DFT results

SevenNet-l3i5 (machine-learned potential) gives Fe2MnNi [P2/m] a volume of 11.2 Å³ per atom.

SevenNet-l3i5 (machine-learned potential) gives Ge7Si3 [R3m] a volume of 22.6 Å³ per atom.

DFT (LDA) gives HfTi3O8 [P2/m, monoclinic] a volume of 10.6 Å³ per atom.

PET-OMat-S (machine-learned potential) predicts that VCuCl2F [C2/m, monoclinic] (at 1.5 GPa) has a volume of 18.3 Å³ per atom.

SevenNet-0 (machine-learned potential) gives CoIr2NiSi4 [Pm, monoclinic] (ε_biax = -1% in the (001) plane) a volume of 13.0 Å³ per atom.

DFT-PBE gives CaSrSn2O6 [P4/mmm] a volume of 13.7 Å³ per atom.

PBE+D3(BJ) gives Ag5F3I2 [Immm, orthorhombic] (at 1.5 GPa) a volume of 18.8 Å³ per atom.

PET-OMat-S (machine-learned potential) predicts that YInN2 [P-3m1, trigonal] has a volume of 13.9 Å³ per atom.

DFT-PBEsol gives Au2PdInSn4 [Pmn21, orthorhombic] (at 0.5 GPa) a volume of 23.1 Å³ per atom.

DFT-PBEsol predicts that Cr2WMoN4 [Pmm2] has a volume of 9.1 Å³ per atom.

DFT-PBE gives NbMn [R-3m] a volume of 14.9 Å³ per atom.

EAM (force field) predicts that Ni2CuAl3 [Pm, monoclinic] (ε_biax = -0.75% in the (100) plane) (remark: doubtful: it relaxed to a cell whose proportions differ from the given one's by over 8%) has a volume of 14.0 Å³ per atom.

DFT-PBE gives rhombohedral BaTiO3 [R3m, rhombohedral] a volume of 13.7 Å³ per atom. Measurements on it find a volume of 12.85 Å³/atom (diffraction).

DFT-PBE gives BaCrO2 [P4/mmm, tetragonal] a volume of 15.6 Å³ per atom.

CHGNet 0.3.0 (machine-learned potential) gives TiTaO4 [Cmmm, orthorhombic] (uniaxially strained by -2% along [010]) a volume of 11.4 Å³ per atom.

WC predicts that SrAgOF [P4/nmm, tetragonal] (at 8 GPa) has a volume of 14.1 Å³ per atom.

MACE-MPA-0 (machine-learned potential) gives CaCoOS [Pmmm] (remark: doubtful: it relaxed to a cell whose proportions differ from the given one's by over 8%) a volume of 17.1 Å³ per atom.

DFT (r2SCAN) predicts that BaSn2PAs [P4mm, tetragonal] has a volume of 34.1 Å³ per atom.

vdW-DF-cx predicts that TiCu [P-6m2] has a volume of 13.9 Å³ per atom. Experiment gives TiCu (P4/mmm) a volume of 14.08 Å³/atom (diffraction).

SevenNet-l3i5 (machine-learned potential) predicts that cubic Laves phase LuAl2 has a volume of 19.4 Å³ per atom.

DFT (r2SCAN) predicts that fluorite-type SnO2 has a volume of 10.9 Å³ per atom. Experiment gives SnO2 (P42/mnm) a volume of 11.92 Å³/atom (diffraction).

PET-OMAD-S (machine-learned potential) predicts that Ba2ZrTiO6 [Fm-3m, cubic] (at 20 GPa) has a volume of 12.2 Å³ per atom.

MACE-MPA-0 (machine-learned potential) predicts that Pb2ZrNbO6 [P4mm, tetragonal] has a volume of 14.9 Å³ per atom.

DFT-PBE predicts that Li2BiNbS6 [R3, rhombohedral] has a volume of 21.2 Å³ per atom.